Calculated properties

Ba3CeRuO6 (R-3c) by DFT (r2SCAN) → cell volume per atom 16 A^3/atom
Mg2Ag3O3 (R-3m) by DFT (r2SCAN) → magnetic moment per atom 0.0 μB per atom
PdLaAs (P6_3/mmc) by DFT (r2SCAN) → formation energy from the elements -1.4 eV per atom
ZrBa2PoO6 (Fm-3m) by DFT (r2SCAN) → bulk modulus B0 144 GPa
GaKTe2 (I4/mcm) by DD-RSH-CAM with spin-orbit coupling → calculated bandgap difference (lowest direct − fundamental, DD-RSH-CAM) 0.41 eV
MgBe4Se5 (P21) by r²SCAN+rVV10 → aa component of the lattice thermal conductivity tensor at 300 K (BTE with r2SCAN force constants) 22.85 W/mK, lattice thermal conductivity along the b axis at 300 K (BTE, r2SCAN) 25.86 W/mK, c-axis phonon thermal conductivity κph at T = 300 K (Boltzmann transport equation, r²SCAN meta-GGA) 21.09 W/mK, mean free path above which phonons carry half of the heat at 300 K (Boltzmann transport, r²SCAN) 231.8 nm, Tr(κL)/3 of the isotopically pure material at 300 K (BTE, r2SCAN functional) 26.92 W/mK, four-phonon contribution to the total scattering rate of heat-carrying phonons at 300 K (BTE, r2SCAN) 5.5 %
Ti4Hg3SrO12 (R-3), gap: HSE06, wavelength: 450, thickness: 500 by r²SCAN with independent particles and HSE06's gap, where absorption reaches 1 per μm → photon energy at which the absorption coefficient reaches 1 μm⁻¹ 3.67 eV
Al9Sc2Y (P6_3/mmc) by DFT (r2SCAN) → lowest principal value of ρe-ph at 300 K from r2SCAN with any correction for spin-orbit interaction 18.19 μΩ·cm
InPdZrLi (F-43m), temperature: 600, bands: hse06, carriers: holes, doping: 19 by strained cells' levels (r²SCAN, without spin-orbit coupling) → deformation potential E_def of the valence band 1.2 eV
AuCdTb11Ge11O42 (P-3m1) by DFT (r2SCAN) → formation energy from the elements -2.6 eV per atom
Lu2Si2O7 (lutetium pyrosilicate) (P2_1/c), temperature: 300 by DFT (r2SCAN) → c-axis phonon thermal conductivity κph at T = 300 K (Boltzmann transport equation, r²SCAN meta-GGA) 6.55 W/mK [experiment: Lu2Si2O7 (C2/m): thermal conductivity 4.4 W/(m K) (295 K)]
Al3InAs4 (P-43m) by r²SCAN+rVV10 → formation energy from the elements -0.5 eV per atom
Zr4ON3 (Pm-3m) by DFT (r2SCAN) → G-modulus 137 GPa, elastic modulus 348 GPa
MgGeN2 (magnesium germanium nitride) (I-42d), temperature: 300 by Boltzmann equation in r²SCAN → Tr(κL)/3 at 300 K from DFT (r2SCAN) and the Boltzmann transport equation 67.33 W/mK, κ_lat along the lowest-conductivity axis (T = 300 K, r²SCAN) 65.6 W/mK, ratio of maximum to minimum directional lattice thermal conductivity at 300 K from the Boltzmann transport equation with the r2SCAN functional 1.08, ⟨Γ/ω⟩ (phonon BTE, r2SCAN, 300 K) 0.37 %, Wigner coherence term as a fraction of the total lattice thermal conductivity at 300 K (r2SCAN, Boltzmann transport) 0.56 %
Nb3FeBa2Rb2O12 (R3m) by PBEsol+U → ε∞ 6.23, frequency of the lowest Γ-point optical mode 72 1/cm, max. Gamma-point phonon frequency (incl. LO/TO splitting) 818 1/cm, average polar-mode frequency ⟨ω⟩ 84 1/cm
Ga5Ta10GeC2 (Amm2) by DFT (r2SCAN) → calculated energy gap 0.0 eV
rhombohedral molybdenum disulfide, temperature: 300 by r²SCAN+D4 → c-axis phonon thermal conductivity κph at T = 300 K (Boltzmann transport equation, r²SCAN meta-GGA) 2.65 W/mK [experiment: MoS2 (phase not stated): thermal conductivity 4.75 W/(m K) (along c, 298 K, bulk, approximate value)]
Rb2HTeI (R3m) by r²SCAN+rVV10 → G-modulus 5 GPa, elastic modulus 13 GPa
Ru5TcB12 (P-62m) by DFT (PBEsol) → formation energy from the elements -0.4 eV per atom
KTlRe2O8 (Pmn21) by DFT (r2SCAN) → bulk modulus B0 23 GPa
MnY2Te7 (Cmmm) by r²SCAN+rVV10, from the optical spectrum → free-carrier plasma frequency ωp 5.67 eV
Al10NiMgTl2F36(100) slab (P-1) by DFT (r2SCAN) → specific surface energy 0.9 J/m²
SnPtSe (Pca2_1), gap: HSE06, wavelength: 589, thickness: 500 by r²SCAN+rVV10 → calculated Kane energy EP of the lowest direct interband transition 0.13 eV
LuYO2S (P3m1) by DFT (r2SCAN) → formation energy from the elements -3.5 eV per atom